r2SCAN+rVV10 gives AuInSe2 (space group R-3m) a volume of 27.1 A^3/atom. r2SCAN+rVV10 gives KNd(SO4)2 (space group P-1, no. 2) a volume of 12.9 A^3/atom. In the lab, it shows a volume of 13.70 Å³/atom (diffraction). HSE gives K3InP2 (space group Ibam, no. 72) a volume of 31.7 A^3/atom. r²SCAN predicts that BiTiNbO6 (space group P1, no. 1) has a volume of 13.4 A^3/atom. r2SCAN+rVV10 gives BaY2O2 (space group I4/mmm) a volume of 28.8 A^3/atom. r²SCAN predicts that BeSnP2 (space group I-42d, no. 122) has a volume of 19.9 A^3/atom. r²SCAN predicts that BaMo2O4(PO4)2 (space group P2_1/c, no. 14) has a volume of 13.5 A^3/atom. When it is measured, the volume is 13.28 Å³/atom (diffraction). r²SCAN gives Zn4B6O12Se (space group I-43m, no. 217) a volume of 9.8 A^3/atom. Measurements on Zn4B6O12Se (I-43m) find a volume of 9.85 Å³/atom (40 K, diffraction). r2SCAN+rVV10 gives YTaGe (space group P4/nmm, no. 129) a volume of 20.9 A^3/atom. r²SCAN gives UNi8 (space group I4/mmm, no. 139) a volume of 11.6 A^3/atom. r²SCAN gives A15 Zr3Au (space group Pm-3n, no. 223) a volume of 20.9 A^3/atom. When it is measured, the volume is 20.64 Å³/atom (diffraction). HSE predicts that calcite-type InBO3 has a volume of 10.5 A^3/atom. In the lab, it shows a volume of 10.36 Å³/atom (296 K, diffraction). HSE predicts that α-BaZn2As2 has a volume of 23.4 A^3/atom. Measurements on BaZn2As2 (Pnma) find a volume of 23.19 Å³/atom (diffraction). optB86b-vdW predicts that Sn4SbTe3 (space group I4/mmm, no. 139) has a volume of 31.2 A^3/atom. r2SCAN+rVV10 predicts that SnSe (space group I4mm) has a volume of 26.9 A^3/atom. In the lab, SnSe (Fm-3m) shows a volume of 27.27 Å³/atom (diffraction). r²SCAN gives Ni3Zn (space group I4/mmm) a volume of 11.0 A^3/atom.